| crystal | space group | theory | mean atomic volume [Å^3/atom] | experiment |
|---|---|---|---|---|
| KCrSn$_2$Br$_8$ | P-1, #2 | r²SCAN+U+rVV10 | 31.3 | - |
| Rb$_2$TlVSe$_4$ | I-42m, #121 | r²SCAN+rVV10 | 31.6 | - |
| Sr$_2$RhPd$_3$Ge$_4$ | P-4m2, #115 | r2SCAN | 19.5 | - |
| SrSb$_5$ | C2/m, #12 | r²SCAN+rVV10 | 30.2 | - |
| CaZn$_4$Sn$_3$ | P4/mmm, #123 | r2SCAN | 22.9 | - |
| Ti2GeN | R-3m | r2SCAN | 12.9 | - |
| Na$_2$TlTaO$_4$ | I-42m, #121 | r2SCAN | 16.6 | - |
| RhPtIn2 | P4/mmm | r2SCAN | 17.1 | - |
| C$_{11}$H$_{12}$N$_4$O | P-1, #2 | r²SCAN+rVV10 | 8.9 | - |
| β-NbPd$_3$ | - | r2SCAN | 15.3 | volume 15.06 Å³/atom (diffraction) |
| AuSe$_4$S$_2$Br$_2$ | P-1, #2 | r²SCAN+rVV10 | 26.3 | - |
| holmium palladium sulfide HoPd3S4 | Pm-3n | r2SCAN | 18.4 | - |
| C$_{17}$H$_{23}$NO$_4$ | P1, #1 | r²SCAN+rVV10 | 7.9 | volume 8.61 Å³/atom (293 K, diffraction) |
| MgCdS2 | Pna21 | r2SCAN | 24.0 | - |
| BaCaFeF7 | P2/c | r²SCAN+U | 14.1 | - |
| Cr$_7$TiO$_{12}$ | P1, #1 | r²SCAN+U | 9.8 | - |